First-principles data

La4CuZn in P4/mmm by HSE06 -> density of states within about 0.2 eV of the Fermi level 0.757 states/eV per atom
Nb5Al(010) slab in Cmmm, orthorhombic, 6.8 Å thick by rev-vdW-DF2 (remark: doubtful: it includes the strain energy of another functional's geometry) -> surface energy 2.71 J/m2
SrCu2As2 in P4/nmm, (100) surface, 4.2 Å film by optPBE-vdW -> calculated band gap 0.00 eV; vs measured: bulk SrCu2As2 (I4/mmm): band gap 0 eV (a metal, no gap)
Sn4S6SeTe in Cm, Sb substituting for Sn (next to 5 S and 1 Te), 1 in 8 by PBEsol -> substitution energy 0.73 eV
AlB3N4(11-20) slab in R3m, rhombohedral, 5.4 Å thick by HSE12 (remark: doubtful: it includes the strain energy of another functional's geometry) -> surface energy 0.43 J/m2
Y2RhSi2 in C2/m, monoclinic by r2SCAN -> lattice constant a 10.57 Å, lattice constant b 4.210 Å, lattice constant c 10.08 Å
ordered CdS0.25Se0.75 in Pmm2, orthorhombic by r2SCAN -> lattice constant a 4.290 Å, lattice constant b 8.588 Å, lattice constant c 6.065 Å
Sc2HfB6(10-10) slab in P6/mmm, hexagonal, 4.7 Å thick by PBEsol -> density of states within about 0.2 eV of the Fermi level 0.468 states/eV per atom
CaLaAgSi3 in Fmmm, orthorhombic, neutral Va_La defect, 24-atom supercell, referenced to the pure elements by SevenNet-0 (machine-learned potential) -> formation energy 3.56 eV
Mn2Co4PdPtNi8 in I-42m, tetragonal by r²SCAN-L -> density of states within about 0.4 eV of the Fermi level 1.136 states/eV per atom, spin polarisation near the Fermi level -42.63 %, largest spin moment on one atom 3.274 μB
Co4Zn in I4/m, tetragonal by PBEsol -> volume 10.8 Å³/atom
Zr3Co2Ga4 in P-6, Mn substituting for Co (next to 3 Ga and 6 Zr), 1 in 6 by r²SCAN+rVV10 -> density of states within about 0.4 eV of the Fermi level 0.422 states/eV per atom
SiSSe in P2_1/c, monoclinic, sheet, 1L nanosheet by HSE06+D3 -> calculated band gap 4.00 eV
LaBiAl2O6 in Imm2, orthorhombic, P_O defect (site 2 of 3), doped with 4.17% phosphorus by PBEsol -> net spin moment of the cell 1 μB, largest spin moment on one atom 0.229 μB
LaRhP in P63/mmc by r2SCAN -> density of states within about 0.2 eV of the Fermi level 0.838 states/eV per atom
RuIr5(110) slab in P4/mmm, tetragonal, 3.8 Å thick by r²SCAN+SOC (remark: doubtful: it includes the strain energy of another functional's geometry) -> surface energy 3.11 J/m2
ordered Ge0.4Si0.6 in Cm, monoclinic, neutral Va_Ge defect (site 3 of 4), 30-atom cell, Ge-rich growth conditions by AM05 (remark: doubtful: it includes the strain energy of another functional's geometry) -> formation energy 3.35 eV
In7GaP4As4 in Pmm2, orthorhombic, neutral In_P defect (next to 1 Ga and 3 In), 32-atom supercell, referenced to the pure elements by MACE-MPA-0+D3(BJ) (machine-learned potential) -> formation energy 1.59 eV
LaAuCuPt in Cmc21 by PET-MAD-S 1.6 (machine-learned potential) -> bulk modulus 93 GPa
ordered MgS0.2Se0.8(010) slab in Immm, orthorhombic, 10.8 Å thick by rVV10 -> calculated band gap 1.91 eV
V10Ge7 in P-31m, neutral Ge interstitial, 34-atom cell by vdW-DF-cx -> density of states within about 0.4 eV of the Fermi level 0.850 states/eV per atom
Ti2MnSe4S2 in C2/m by HSE06 -> calculated band gap 0.00 eV
In5Se(010) slab in Cm, monoclinic, 3.8 Å thick by PBEsol -> mean distance to the nearest neighbour 2.852 Å, distance between the film's outermost nuclei 3.160 Å, shortest distance between two atoms 2.809 Å
Zr2MoCu in Fm-3m, cubic by r²SCAN+rVV10 -> density of states within about 0.4 eV of the Fermi level 0.686 states/eV per atom